monoclinic Rb₃PbNb₄(PO₄)₈ (space group No. 8) was studied in HSE06 hybrid DFT, where its calculated least direct gap equals 1.18 eV, its density equals 3.43 g/cm³ and its energy above competing phases equals 4 meV/atom.
Within HSE06 hybrid DFT, weberite-type Ba₂U₂O₇ is found to have a calculated least direct gap of 3.63 eV and a calculated band gap with spin-orbit coupling of 3.22 eV.
Within r2SCAN+U+rVV10, monoclinic Zr₂WO₆ (space group No. 12) is found to have a calculated least direct gap of 1.71 eV.
RbTbO2 (space group R-3m) was studied in HSE06 hybrid DFT (remark: 4f levels left out), where its calculated least direct gap equals 5.21 eV.
Within HSE06 hybrid DFT, CNGS (calcium niobium gallium silicate) is found to have a calculated least direct gap of 5.41 eV and a calculated band gap with spin-orbit coupling of 5.31 eV.
ordered chalcopyrite zinc tin diphosphide was studied in HSE06 hybrid DFT, where its calculated least direct gap equals 1.73 eV and its calculated band gap with spin-orbit coupling equals 1.70 eV. In the lab, it shows a band gap of 1.45 eV (chalcopyrite) and a band gap of 1.66 eV (298 K, direct).
cubic MgCr₂Se₄ (space group No. 227) was studied in HSE06 hybrid DFT, where its calculated least direct gap equals 2.12 eV and its calculated band gap with spin-orbit coupling equals 1.42 eV.
tetragonal K₂HgGeS₄ (space group No. 121) was studied in HSE06 hybrid DFT, where its calculated least direct gap equals 3.31 eV and its calculated band gap with spin-orbit coupling equals 3.25 eV.
CuCd2GaS4 (space group Pmn21) was studied in HSE06 hybrid DFT, where its calculated least direct gap equals 1.95 eV.
Within HSE06 hybrid DFT, Ca3Al2O6 (space group R-3m) is found to have a calculated least direct gap of 4.77 eV, a density of 2.96 g/cm³ and an energy above competing phases of 89 meV/atom. Experiment gives Ca3Al2O6 (Pa-3) a density of 3.04 g/cm³ (293 K).
brannerite-type cadmium metavanadate was studied in HSE06 hybrid DFT, where its calculated least direct gap equals 3.68 eV and its calculated band gap with spin-orbit coupling equals 3.61 eV.
Within HSE06 hybrid DFT, tetragonal Ba₃In₂O₅Te (space group No. 123) is found to have a calculated least direct gap of 0.70 eV and a calculated band gap with spin-orbit coupling of 0.42 eV.
tetragonal K₃Ca₂Cl₇ (space group No. 139) was studied in HSE06 hybrid DFT, where its calculated least direct gap equals 6.31 eV.
Within HSE06 hybrid DFT, monoclinic Ho₂HgO₄ (space group No. 12) (remark: 4f levels left out) is found to have a calculated least direct gap of 3.77 eV and a calculated band gap with spin-orbit coupling of 3.68 eV.
Within HSE06 hybrid DFT, MnCr2O4 (space group Fd-3m) is found to have a calculated least direct gap of 4.17 eV. As measured, it has a band gap of 2.5 eV (single crystal, 10 K, optical conductivity onset from reflectivity).
monoclinic TiSi₂O₆ (space group No. 5) was studied in HSEsol, where its calculated least direct gap equals 6.27 eV and its density equals 2.54 g/cm³.
Within HSE06 hybrid DFT, Sc2GeTe4 (space group C2/m) is found to have a calculated least direct gap of 1.29 eV and a calculated band gap with spin-orbit coupling of 0.69 eV.
Within HSE06 hybrid DFT, cubic Sr₆NbO₈ (space group No. 225) is found to have a calculated least direct gap of 1.42 eV.
rhombohedral ordered Sr₀.₈Ca₀.₂O (space group No. 166) was studied in HSE06 hybrid DFT, where its calculated least direct gap equals 4.99 eV, its density equals 4.76 g/cm³ and its energy above competing phases equals 17 meV/atom.
Within r2SCAN meta-GGA, monoclinic Ba₂FeO₄ (space group No. 14) is found to have a calculated least direct gap of 1.24 eV and a calculated band gap with spin-orbit coupling of 1.23 eV.
Within r2SCANh, orthorhombic barium metaniobate (space group No. 51) is found to have a calculated least direct gap of 3.37 eV and a density of 5.58 g/cm³. Experimentally, BaNb2O6 (C2221) has a band gap of 3.77 eV (powder, diffuse reflectance). Experimentally, BaNb2O6 (orthorhombic) has a density of 5.44 g/cm³ (298 K).
orthorhombic SrZn₂O₃ (space group No. 31) was studied in HSE06 hybrid DFT, where its calculated least direct gap equals 3.25 eV, its density equals 5.31 g/cm³ and its energy above competing phases equals 62 meV/atom.
Within HSE06 hybrid DFT, tetragonal zinc antimonate (space group No. 136) is found to have a calculated least direct gap of 2.77 eV. As measured, it has a band gap of 3.35 eV (powder, UV-vis diffuse reflectance).
Bi12SnO20 (space group I23) was studied in HSE06 hybrid DFT, where its calculated least direct gap equals 3.97 eV and its calculated band gap with spin-orbit coupling equals 3.22 eV. As measured, it has a band gap of 2.86 eV (powder, 295 K, diffuse reflectance).
Within HSE06 hybrid DFT, Cu2CdGeSe3S (space group Cm) is found to have a calculated least direct gap of 1.08 eV, a calculated band gap with spin-orbit coupling of 1.03 eV, a density of 5.36 g/cm³ and an energy above competing phases of 3 meV/atom.
Within HSE06 hybrid DFT, silicocarnotite-type Ca₃Y₂Si₃O₁₂ is found to have a calculated least direct gap of 6.84 eV.
Within HSE06 hybrid DFT, orthorhombic HfSnO₄ (space group No. 65) is found to have a calculated least direct gap of 4.11 eV.
orthorhombic Zn₃MoN₄ (space group No. 31) was studied in HSE06 hybrid DFT, where its calculated least direct gap equals 3.56 eV.
chalcopyrite cadmium tin diarsenide (space group No. 122) was studied in HSE06 hybrid DFT, where its calculated least direct gap equals 0.27 eV and its calculated band gap with spin-orbit coupling equals 0.19 eV. Experimentally, CdSnAs2 (I-42d) has a band gap of 0.26 eV (chalcopyrite, 0 K) and a band gap of 0.26 eV.
cubic ordered In₀.₇₅Al₀.₂₅P (space group No. 215) was studied in r2SCANh, where its calculated least direct gap equals 2.21 eV, its calculated band gap with spin-orbit coupling equals 2.18 eV, its density equals 4.26 g/cm³ and its energy above competing phases equals 10 meV/atom. As measured, In0.75Al0.25P (alloy, P63mc) has a band gap of 2.05 eV (nanostructure, 300 K, cathodoluminescence).
monoclinic holmium orthoniobate (space group No. 15) was studied in HSE06 hybrid DFT (remark: 4f levels left out), where its calculated least direct gap equals 5.38 eV and its calculated band gap with spin-orbit coupling equals 5.23 eV. In experiments on it, the band gap is 4.9 eV (monoclinic fergusonite, powder, 300 K, diffuse reflectance) and the band gap is 4.93 eV (monoclinic fergusonite, powder, UV-vis diffuse reflectance).
Within HSE06 hybrid DFT, tetragonal Ag₂CdSnTe₄ (space group No. 121) is found to have a calculated least direct gap of 0.59 eV.